Computed values

LiVO2 [P63/mmc] by DFT (PBEsol) => lowest optical phonon at the zone centre (negative if imaginary) 99.74 cm⁻¹, mean lattice thermal conductivity at 300 K 44.21 W/(m K), lattice thermal conductivity across the c axis at 300 K 62.28 W/(m K), lattice thermal conductivity along the c axis at 300 K 8.069 W/(m K), mean lattice thermal conductivity at 300 K with a single isotope of each element 46.20 W/(m K)
Ba2SnPbO6 [C2/m, monoclinic], -1% uniaxial strain along [100] by LMBJ => calculated band gap 1.45 eV
Mg4Rh3Ni [R-3m, rhombohedral] by revTPSS => formation energy -0.30 eV/atom
Sn2S3Te [P-3m1], +0.5% biaxial strain in the (0001) plane by SevenNet-0+D3(BJ) (machine-learned potential) => volume 23.9 Å³/atom
Sc3RuAl3Sn2 [P-62m, hexagonal] by r2SCAN meta-GGA => formation energy -0.70 eV/atom
MoCoRh5Pb [Pmmm], on the lattice of MoCoRh5Ga by HSE06 hybrid DFT => density of states within about 0.2 eV of the Fermi level 0.422 states/eV per atom
WRu3 [I4/mmm, tetragonal] by MACE-MPA-0 (machine-learned potential) => bulk modulus 318 GPa
GaAl3N2P2 [P3m1, trigonal] by WC => shear modulus (Hill average) 52.12 GPa, Young's modulus (Hill average) 136.2 GPa, elastic constant C11 183.4 GPa, elastic constant C12 75.45 GPa, elastic constant C13 76.62 GPa, elastic constant C33 238.2 GPa
GeF4 [I-43m, cubic], at 2 GPa by DFT-LDA (remark: without LO-TO splitting) => highest zone-center phonon 751 cm-1
KAgZn3S4 [Cm, monoclinic] by HSE06 hybrid DFT => calculated band gap 2.21 eV
MgMn2O8 [P-3m1, trigonal] by rVV10 => lowest optical phonon at the zone centre (negative if imaginary) -43.70 cm⁻¹
LaAgO3 [Ama2, orthorhombic] by r2SCAN meta-GGA => density 6.521 g/cm³, mean distance to the nearest neighbour 2.078 Å, lattice constant a 5.700 Å, lattice constant b 13.13 Å, lattice constant c 4.011 Å, mean distance from Ag to its 4 nearest neighbours 1.994 Å
Ta2Ru [I4/mmm] by DFT (PBEsol) => elastic constant C13 187.9 GPa, elastic constant C33 364.3 GPa, elastic constant C44 113.8 GPa, Poisson's ratio (Hill average) 0.360, longitudinal speed of sound in a polycrystal 4.785 km/s, transverse speed of sound in a polycrystal 2.241 km/s
Zr2NbMoN4 [Pmm2, orthorhombic] by DFT-LDA => density of states within about 0.2 eV of the Fermi level 0.451 states/eV per atom
ordered GaP0.875As0.125 [P3m1, trigonal] by PET-OMat-S (machine-learned potential) => volume 21.2 Å³/atom
MgInAlTe4 [I-4, tetragonal], -2% uniaxial strain along [100] by DFT (PBEsol) (remark: without LO-TO splitting) => highest zone-center phonon 323 cm-1
BaBi2Te4 [R-3m, rhombohedral] by rVV10 => hole mass (harmonic mean over directions) 0.248 m_e, shear modulus (Hill average) 17.99 GPa, Young's modulus (Hill average) 45.75 GPa, elastic constant C11 59.83 GPa, elastic constant C12 17.35 GPa
SrBaZnN2 [I4mm] by DFT (PBEsol) => elastic constant C13 44.14 GPa, elastic constant C33 146.0 GPa, elastic constant C44 17.51 GPa, Poisson's ratio (Hill average) 0.305, longitudinal speed of sound in a polycrystal 4.448 km/s, transverse speed of sound in a polycrystal 2.355 km/s
ordered Sn0.75Ge0.25O2 [P-4m2, tetragonal], at 2.5 GPa by DD-r²SCANH => calculated smallest direct gap 4.941 eV
IrRhZnGa [F-43m, cubic], -3% biaxial strain in the (110) plane by optB86b-vdW => density of states within about 0.2 eV of the Fermi level 0.246 states/eV per atom, mean Fermi velocity 8.962 10⁵ m/s, energy relative to the unstrained cell 33.61 meV/atom, mean in-plane stress, positive in tension -13.89 GPa
Pt2CoAl3 [P4/mmm, tetragonal] by HISS => volume 13.1 Å³/atom
Nb2C [P-3m1, trigonal] by PBEsol+DMFT => largest lasting moment of a d shell in the paramagnet 0.032 μB, largest instantaneous moment of a d shell 1.683 μB, mass enhancement of the quasiparticles 1.078
Cd2MnI5Cl [Cm, monoclinic], -1.5% uniaxial strain along [100] by rVV10 => magnetic moment 0.56 μB/atom
AcRhH6 [R-3m, rhombohedral], -2% biaxial strain in the (0001) plane by PET-OMat-S+D3(BJ) (machine-learned potential) => volume 9.1 Å³/atom
HP-Bi2O3, +1.6% biaxial strain in the (10-10) plane by r2SCAN meta-GGA (remark: without LO-TO splitting) => highest zone-center phonon 570 cm-1
InS [Pnnm, orthorhombic], +0.5% biaxial strain in the (100) plane by HSE06 hybrid DFT => calculated smallest direct gap 2.522 eV [observed: unstrained InS (orthorhombic, Pnnm): smallest direct gap 2.58 eV (single crystal, 10 K, optical absorption)]
HfTaInAl [P4mm] by DFT (PBEsol) => density of states within about 0.2 eV of the Fermi level 0.494 states/eV per atom, shear modulus (Hill average) 65.12 GPa, Young's modulus (Hill average) 167.8 GPa, elastic constant C11 253.5 GPa, elastic constant C12 64.75 GPa, elastic constant C13 87.36 GPa
La3YBi4 [Cmmm, orthorhombic] by DFT (PBEsol) => calculated band gap 0.00 eV
HfAu5Al4 [P4/mmm, tetragonal], on the lattice of HfIr5Al4 by HISS => calculated band gap 0.00 eV
Sc3Au2Zn [P4/mmm, tetragonal] by DFT-LDA => volume 18.0 Å³/atom
RbAg3Te2 [P-3m1], +1.6% biaxial strain in the (0001) plane, other dimensions held by r2SCAN meta-GGA => lowest optical phonon at the zone centre (negative if imaginary) 37.92 cm⁻¹, mean electronic relative permittivity 4.905, long-wavelength refractive index (mean over directions) 2.215, birefringence (extraordinary less ordinary index) -0.145
Zr2InZn6 [P6/mmm] by HSE06 hybrid DFT (remark: doubtful: it includes the strain energy of another functional's geometry) => formation energy -0.18 eV/atom